tetragonal In$_4$AsPSb$_2$ [I-4, tetragonal], -1% uniaxial strain along [001] by HSE06 hybrid DFT → mean atomic volume 30.7 A^3/atom
rhombohedral GePb$_9$ [R3m, rhombohedral] by DFT (PBEsol) → mean atomic volume 39.3 A^3/atom
BeAg2PbSe4 [I-4] by DFT (PBEsol) → mean atomic volume 24.5 A^3/atom
tetragonal Zr$_3$Ca$_4$O$_{10}$ [I4/mmm, tetragonal] by MACE-MPA-0 (machine-learned potential) → mean atomic volume 14.6 A^3/atom
trigonal Hg$_4$Be$_2$Se$_5$Te [P3m1, trigonal] by DFT (PBEsol) → mean atomic volume 25.5 A^3/atom
Ta3NbCr8 [P-4m2] by r2SCAN meta-GGA → mean atomic volume 13.7 A^3/atom
CrB-type molybdenum monoboride by PET-MAD-S 1.6 (machine-learned potential) → mean atomic volume 10.3 A^3/atom [expt.: MoB (I41/amd): volume = 10.23 Å³/atom (diffraction)]
ZnGa2Te2Se2 [C2] by PBE0 → mean atomic volume 27.7 A^3/atom
tetragonal SrLi$_2$SiS$_4$ [I-42m, tetragonal] by DFT (PBEsol) → mean atomic volume 19.9 A^3/atom
tetragonal Sr$_2$SbBr [P4/mmm, tetragonal] by r2SCAN meta-GGA → mean atomic volume 36.1 A^3/atom
orthorhombic In$_6$PAs$_5$ [C222, orthorhombic] by PET-OMAD-S (machine-learned potential) → mean atomic volume 27.8 A^3/atom
cubic Y$_3$Si [Pm-3m, cubic] by DFT-LDA → mean atomic volume 23.2 A^3/atom
orthorhombic AgPd$_3$ZrHf [Imm2, orthorhombic] by rev-vdW-DF2 → mean atomic volume 17.5 A^3/atom
trigonal Hg$_6$S$_5$Te [P3m1, trigonal] by DFT (PBEsol) → mean atomic volume 26.8 A^3/atom
orthorhombic Ag$_2$AsS$_3$ [Imm2, orthorhombic] by DFT-LDA → mean atomic volume 20.8 A^3/atom
cubic magnesium orthogermanate [Fd-3m, cubic], -3% uniaxial strain along [001] by DFT (PBEsol) → mean atomic volume 9.9 A^3/atom [expt.: unstrained Mg2GeO4 (Fd-3m): volume = 10.01 Å³/atom (diffraction)]
rhombohedral Bi$_4$Ir$_4$SeS$_3$ [R3, rhombohedral] by r2SCAN meta-GGA → mean atomic volume 20.1 A^3/atom
rhombohedral calcium stannate [R-3, rhombohedral], -3% uniaxial strain along [11-20] by r2SCAN+D3(BJ)-ATM → mean atomic volume 13.2 A^3/atom [expt.: unstrained CaSnO3 (R-3): volume = 13.29 Å³/atom (diffraction)]
Ti4MoV3C4 [R3m] by HSE06 hybrid DFT → mean atomic volume 11.9 A^3/atom
monoclinic MoTi$_2$C [C2/m, monoclinic] by DFT (PBEsol) → mean atomic volume 12.9 A^3/atom
Cd2Pb3S2Te3 [R3m] by DFT-LDA → mean atomic volume 34.2 A^3/atom
orthorhombic AlY$_2$Si$_2$ [Immm, orthorhombic], -0.5% biaxial strain in the (001) plane by r2SCAN meta-GGA → mean atomic volume 20.2 A^3/atom [expt.: unstrained AlY2Si2 (Immm): volume = 20.17 Å³/atom (diffraction)]
B2 RuSc [Pm-3m, cubic] by DFT (PBEsol) → mean atomic volume 15.9 A^3/atom [expt.: volume = 16.43 Å³/atom (diffraction)]
trigonal GaPb$_2$La$_3$ [P-3m1, trigonal] by DFT-LDA → mean atomic volume 28.9 A^3/atom